First-principles data

Ca₂In (Cmcm)
functional: DFT (PBEsol)
remark: doubtful: the cell's symmetry or starting geometry may have kept it from a lower structure
volume: 31.5 Å³ per atom
lab value: Ca2In (Pnma): volume = 32.53 Å³/atom (diffraction)

MgVPO6 (Cm)
functional: HSE06 hybrid DFT
mean electron effective mass: 2.35 electron masses

Si₂H₂Cl₄ (P2₁/c)
functional: r2SCAN+rVV10
remark: doubtful
hole mass (harmonic mean over directions): 5.923 m_e

Ni4AgSn2Sb (I4/mmm)
functional: DFT (PBEsol)
lowest optical phonon at the zone centre (negative if imaginary): -101.7 cm⁻¹

InScZnO₄ (R3m)
functional: WC
hole mass (harmonic mean over directions): 0.836 m_e

MgMoN2 (P63/mmc), +0.5% uniaxial strain along [11-20]
functional: PBEsol0
theoretical smallest direct gap: 3.130 eV

BeZnGe₂As₄ (I-42m)
functional: PET-MAD-S 1.6 (machine-learned potential)
lowest optical phonon at the zone centre (negative if imaginary): 88.96 cm⁻¹

IrCo5Ag2 (Amm2), -0.5% uniaxial strain along [001]
functional: HSE06 hybrid DFT
density of states within about 0.2 eV of the Fermi level: 0.277 states/eV per atom
spin polarisation near the Fermi level: -35.04 %
largest spin moment on one atom: 2.267 μB

C₈H₈N₂Se₂ (C2/c), pressure: 3 GPa
functional: HSE06+D3(BJ)
theoretical band gap: 1.43 eV

Sc₂AsTe (R-3m), uniaxial strain ∥ [11-20]: +2%
functional: r2SCAN meta-GGA
volume: 23.2 Å³ per atom

ordered In₀.₂₅Al₀.₇₅P (Amm2)
functional: GLLB-SC
hole mass (harmonic mean over directions): 0.355 m_e

Ga2Al2BAs5 (P1), P1 order with 63% unlike pairs
functional: HSE06 hybrid DFT
theoretical band gap: 1.48 eV

Sn₂C₃ (Imma)
functional: r2SCAN+D3(BJ)-ATM
remark: doubtful: the k-mesh, or the interpolation on it, may be too coarse
density of states within about 0.2 eV of the Fermi level: 0.324 states/eV per atom

Cs2SnCl5Br (I4mm)
functional: PET-MAD-S 1.6 (machine-learned potential)
bulk modulus: 12 GPa

sulfur (S) (P2₁/c), pressure: 6 GPa
functional: HSE06+D3
theoretical band gap: 2.73 eV
lab value: S (Fddd) at ambient pressure: band gap = 2.65 eV (direct)

A15 Ta₃Au, uniaxial strain ∥ [110]: +2.4%
functional: HSE06 hybrid DFT
density of states within about 0.2 eV of the Fermi level: 0.891 states/eV per atom